{"compound": "rhombohedral ordered Ge₀.₅Si₀.₅C", "space_group": "R3m", "system": "P = 1.5 GPa", "method": "GFN1-xTB (tight binding)", "mean atomic volume [Å³/atom]": 12.8}
{"compound": "gamma-Fe", "method": "PW91", "remark": "not the ground state", "mean atomic volume [Å³/atom]": 10.7, "lab value": "volume 11.89 Å³/atom (diffraction)"}
{"compound": "tetragonal Zr₂PtAg", "space_group": "P4/mmm", "method": "PET-OMat-S (machine-learned potential)", "lowest q = 0 optical phonon frequency ν_opt (minus sign if imaginary) [1/cm]": 67.59}
{"compound": "Bi2RuAlO6", "space_group": "R-3", "method": "DFT (PBEsol)", "D(E) averaged from about 0.2 eV below to about 0.2 eV above EF [states/eV per atom]": 0.441, "spin polarisation in the vicinity of the Fermi level [%]": -86.32, "max. atomic spin moment ms [μ_B]": 0.718}
{"compound": "rhombohedral ScInGa₂O₆", "space_group": "R3", "system": "-1.5% (0001) biaxial strain", "method": "DFT (r2SCAN)", "electron band mass [m_e]": 0.31}
{"compound": "trigonal In₃BN₄", "space_group": "P3m1", "method": "DFT (LDA)", "mh* (harmonic average over directions) [m_e]": 0.154}
{"compound": "RuCoNi2Si8", "space_group": "R3m", "system": "at 6 GPa", "method": "PW91", "mean atomic volume [Å³/atom]": 13.2}
{"compound": "hexagonal FeHI", "space_group": "P6₃/mmc", "method": "DFT (PBE)", "remark": "not the ground state", "D(E) averaged from about 0.2 eV below to about 0.2 eV above EF [states/eV per atom]": 1.148, "spin polarisation in the vicinity of the Fermi level [%]": -79.45}
{"compound": "trigonal WMo₂N₃", "space_group": "P-3m1", "system": "-1.6% (0001) biaxial strain", "method": "LAK", "D(E) averaged from about 0.4 eV below to about 0.4 eV above EF [states/eV per atom]": 0.441}
{"compound": "orthorhombic W₂MoS₉", "space_group": "Cmmm", "method": "DFT (PBEsol)", "D(E) averaged from about 0.4 eV below to about 0.4 eV above EF [states/eV per atom]": 0.593}
{"compound": "orthorhombic ordered Mg₀.₄Zn₀.₆O", "space_group": "Imm2", "method": "rigid-ion Morse (force field)", "remark": "without LO-TO splitting", "highest-frequency Γ mode without LO–TO splitting [1/cm]": 660}
{"compound": "SiGe3O8", "space_group": "Pmmm", "method": "DFT (PBE)", "ρ_calc [g cm⁻³]": 5.613, "nearest-neighbor distance averaged over all atoms [Å]": 1.858}
{"compound": "HfRh3", "space_group": "Pm-3m", "system": "at 12 GPa", "method": "DFT (r2SCAN)", "calculated bandgap [eV]": 0.00, "lab value": "HfRh3 (Cu3Au type, Pm-3m) at ambient pressure: band gap 0 eV (a metal, no gap)"}
{"compound": "33R-SiC", "system": "uniaxially strained by -1.6% along [0001]", "method": "hybrid DFT (HSE06)", "calculated bandgap [eV]": 2.78, "lab value": "unstrained SiC (33R, R3m): band gap 3.0 eV"}
{"compound": "monoclinic ordered Si₀.₅Sn₀.₅", "space_group": "Cm", "system": "+1.5% (001) biaxial strain", "method": "DFT (r2SCAN)", "length of lattice vector a [Å]": 14.25, "b [Å]": 4.274, "c [Å]": 5.975, "ρ_calc [g cm⁻³]": 4.443, "nearest-neighbor distance averaged over all atoms [Å]": 2.511, "shortest Si–X distance (X in the first shell) [Å]": 2.372}
{"compound": "MoSTe", "system": "sheet", "method": "DFT (PBE)", "remark": "doubtful", "ionisation energy [eV]": 5.67}
{"compound": "LiLaNi2F8", "space_group": "I422", "method": "PBE+U", "length of lattice vector a [Å]": 5.398, "c [Å]": 10.68}
{"compound": "rhombohedral PbSnCl₄", "space_group": "R-3m", "method": "DFT (PBE)", "mean atomic volume [Å³/atom]": 28.8}
{"compound": "RuNiAl2", "space_group": "P4/mmm", "method": "DFT (r2SCAN)", "lowest q = 0 optical phonon frequency ν_opt (minus sign if imaginary) [1/cm]": 169.5}
{"compound": "hexagonal CsBe₃NiF₉", "space_group": "P-6c2", "method": "PBE+U", "length of lattice vector a [Å]": 6.868, "c [Å]": 9.808}
{"compound": "monoclinic NiPdSi₂", "space_group": "P2₁", "system": "P = 4 GPa", "method": "DFT (PBEsol)", "density of states at the Fermi energy [states/eV per atom]": 0.252}
{"compound": "monoclinic Fe₅Co₃", "space_group": "C2/m", "system": "-1.2% (001) biaxial strain", "method": "MEAM (force field)", "mean atomic volume [Å³/atom]": 11.4}
{"compound": "rhombohedral GeBi₂Te₄", "space_group": "R3m", "system": "+1.5% (0001) biaxial strain", "method": "r²SCAN+rVV10", "mean atomic volume [Å³/atom]": 33.0, "lab value": "unstrained GeBi2Te4 (R-3m): volume 29.61 Å³/atom (diffraction)"}
{"compound": "tetragonal FeMn₂CSi", "space_group": "P4/mmm", "method": "PET-OMat-S (machine-learned potential)", "enthalpy of formation [eV/atom]": -0.15}